Calculated properties

formula	space group	case	method	remark	result	measured
MoCo	Pm-3m	-	DFT-PBEsol	not the ground state	density of states N(E) averaged over approximately E_F ± 0.2 eV 1.797 states/eV per atom; average Fermi velocity 2.892 10⁵ m/s; spin polarization ratio near the Fermi energy -32.85 %; single-crystal elastic constant C12 300.0 GPa; single-crystal elastic constant C44 109.0 GPa; largest on-site spin moment 1.388 μB	-
CdMn3Se4	P3m1	(0001) biaxial strain, ε_∥ = +2.4%, ε_⊥ = 0	DFT-PBE	-	magnetization M 1.88 μB/atom	-
ordered Hf0.5Zr0.5S2	P-3m1	-	DFT-HSE06	-	theoretical minimum vertical band gap 2.299 eV	-
CoNiTi2O6	R3	+1% uniaxial strain along [0001]	DFT-PBEsol	-	magnetization M 0.50 μB/atom	-
VCoSi	Amm2	+3% equibiaxial strain in (001)	PET-MAD-S 1.6 (machine-learned potential)	-	energy difference ΔE with respect to the unstrained lattice 26.38 meV per atom; mean biaxial stress (tension positive) 11.51 GPa	-
PbHgSe2	-	ultrathin sheet, biaxial strain ε_∥ = +1.5%	DFT-PBEsol	doubtful	ionization potential (IP) 5.97 eV	-
cristobalite-type GeO2	P4_12_12	-1.2% equibiaxial strain in (001)	DFT-PBEsol	without LO-TO splitting	highest phonon wavenumber at q = 0 (without LO–TO splitting) 905 cm⁻¹	unstrained GeO2 (rutile, P42/mnm): highest zone-centre phonon 870 cm⁻¹ (single crystal, nonpolarized backscattering Raman)
ScGa2Sb3Te9	-	sheet	DFT (LDA)	-	formation enthalpy -0.25 eV/atom	-
ordered YIn0.5Ga0.5O3	R3	at 12 GPa	PET-OMAD-S (machine-learned potential)	-	atomic volume 11.9 Å3/atom	-
ordered Ag2Se0.25S0.75	Pm-3m	-	PET-OMat-S (machine-learned potential)	-	lowest optical phonon frequency at Γ (imaginary shown as negative) -46.73 cm⁻¹	-
FeAlO2Cl2	-	ultrathin sheet	revPBE	not the ground state; doubtful	electron work function 6.17 eV	-
TiMoTe4	P2_1/m	+3% equibiaxial strain in (001)	PBE+D3(BJ)	-	density of states N(E) averaged over approximately E_F ± 0.4 eV 0.479 states/eV per atom; energy difference ΔE with respect to the unstrained lattice 15.75 meV per atom; mean biaxial stress (tension positive) 3.426 GPa	-